DFT results

Formula  Symmetry  System  Method  Remark  Result  lab value
YTi2O5  Pmn21  gap: HSE06, wavelength: 589, thickness: 500  r²SCAN+U with independent particles and HSE06's gap, where absorption reaches 1 per μm  by direct transitions alone, 0.37 eV above the indirect gap  threshold energy hν for an absorption coefficient of 1 per micron 2.01 eV  -
Fe$_{2}$AlB$_{2}$ MAB phase(061) slab  -  -  r²SCAN  -  workfunction 4.58 eV  -
tetragonal PuCo$_{2}$B$_{2}$  I4/mmm  -  r²SCAN  -  ρ 10.60 g/cc; formation energy ΔE$_{cp}$ relative to the most competing phases -24 meV atom⁻¹; energy of cohesion 5.42 eV/atom; DOS(E$_{F}$) 0.74 per eV per atom  -
rhombohedral Co$_{2}$Sn$_{3}$Se$_{3}$(0001) slab  R$\bar{3}$  NM calculation  r²SCAN  -  E$_{surf}$ 0.96 J/m^2  -
monoclinic PbHg$_{2}$O$_{4}$  C2/m  -  r²SCAN  -  computed energy gap 0.30 eV  -
cubic Y$_{5}$Mg$_{24}$  I$\bar{4}$3m  -  r²SCAN  -  ΔE$_{f}$ -0.06 eV/atom  formation enthalpy -217.5 kJ/mol (calorimetry)
monoclinic titanous fluoride (TiF$_{3}$)  C2/c  -  r²SCAN+U+rVV10  -  shear modulus of elasticity 28 GPa; E-modulus 63 GPa  -
Ba2O(SO4)  I4/mcm  -  diffusion Monte Carlo on cohesion (with LDA's fixed nodes)  -  diffusion Monte Carlo cohesive energy 4.88 eV/atom  -
Mg3Te2Se  Cc  -  diffusion Monte Carlo on cohesion (with LDA's fixed nodes, against r²SCAN+rVV10)  -  change in cohesive energy on going from DFT to diffusion QMC -0.08 eV/atom  -
orthorhombic AsBr5Ca4  Cmmm, No. 65  -  r²SCAN  -  compression modulus 31 GPa  -
Ca2SbH  P4/nmm  -  r²SCAN  -  ρ 3.69 g/cc; formation energy ΔE$_{cp}$ relative to the most competing phases 20 meV atom⁻¹; energy of cohesion 3.32 eV/atom  -
CaGeN  P4/nmm  (110) surface  r²SCAN  -  workfunction 2.89 eV  -
tetragonal In$_{2}$GeSe  I$\bar{4}$2d  -  G0W0@HSE06 with spin-orbit coupling  -  E$_{inv}$ (G0W0, negative for inverted bands) 0.49 eV; energy margin of the topological classification (G0W0) 0.49 eV  -
orthorhombic La$_{3}$SnS$_{6}$  Cmc2$_{1}$  -  r²SCAN+rVV10  -  volume 26.5 A^3/atom  -
rhombohedral Mg$_{2}$GaSbO$_{6}$  R3  -  HSE06  -  computed direct band gap 4.61 eV; computed SOC-corrected band gap 4.46 eV  -
K3I2Br  P-3m1  -  r²SCAN  -  ΔE$_{f}$ -1.80 eV/atom  -